First-principles data

MoRu2Al intermetallic (Fm-3m, cubic) was studied in LDA, where its cell volume per atom equals 13.6 A^3/atom.
AlB2-type TiB2 (P6/mmm) (-1% biaxial strain in the (0001) plane) was studied in PBE, where its ρλ along the c-axis equals 26.10 10⁻¹⁶ Ω m², its total energy per atom referenced to zero strain equals 3.730 meV/atom and its average in-plane stress (tensile positive) equals -6.974 GPa.
the hafnium nitride HfN (P63/mmc, hexagonal) was studied in PBEsol (remark: doubtful), where its mean Fermi velocity ⟨v_F⟩ equals 5.072 10⁵ m/s.
Within PBEsol, delafossite CuGaO2 (R-3m, rhombohedral) is found to have a cell volume per atom of 10.9 A^3/atom. Experimentally, it has a volume of 11.32 Å³/atom (diffraction).
zinc-blende BN (+0.5% biaxial strain in the (111) plane) was studied in non-SCC DFTB (tight binding), where its cell volume per atom equals 6.4 A^3/atom. As measured, unstrained BN (F-43m) has a volume of 5.91 Å³/atom (diffraction).
Within PBEsol, nickeline (NiAs) (P63/mmc, hexagonal) (+0.75% uniaxial strain along [0001]) is found to have a lowest optical-branch frequency at the BZ center (negative for an imaginary mode) of 117.9 cm^-1.
defect chalcopyrite CdGa2Se4 was studied in PBEsol, where its B_0 equals 36 GPa. Experimentally, CdGa2Se4 (I-4) has a bulk modulus of 41.5 GPa (experimental value quoted from Grzechnik et al.).
Within EAM (force field), body-centered cubic V (at 12 GPa) is found to have a cell volume per atom of 13.1 A^3/atom. Experiment gives V (Im-3m) at ambient pressure a volume of 13.78 Å³/atom (diffraction).
Within HSE06@PBE, hexagonal La2O2S (P-3m1) (+4.5% biaxial strain in the (0001) plane, other dimensions held) is found to have a calculated band gap E_g of 4.41 eV.
ordered In0.5Ga0.5N (R-3m, rhombohedral) (+2% uniaxial strain along [0001]) was studied in SevenNet-l3i5 (machine-learned potential), where its cell volume per atom equals 11.5 A^3/atom.
body-centered tetragonal In (+1.5% shear strain between [001] and [100]) was studied in PBEsol, where its ⟨d_NN⟩ equals 3.263 Å.
Within LDA, the titanium zirconium niobium nitride TiZr2NbN4 (P-6m2, hexagonal) is found to have an average DOS within approximately ±0.2 eV of the Fermi level of 0.400 states/eV per atom.
Within revTPSS, Ag3Pt intermetallic (Pm-3m, cubic) is found to have an average DOS within approximately ±0.4 eV of the Fermi level of 0.300 states/eV per atom.
TlGaPAs (R3m, rhombohedral) was studied in PBEsol0, where its calculated lowest direct band-gap energy E_dir equals 0.827 eV.
Within PBE, L12 TiPd3 (on the lattice of TiZn3) is found to have a calculated band gap E_g of 0.00 eV.
Within r2SCAN, AgCu2Sn intermetallic (P-6m2, hexagonal) (remark: without LO-TO splitting) is found to have a highest phonon wavenumber at q = 0 (without LO–TO splitting) of 260 cm^-1.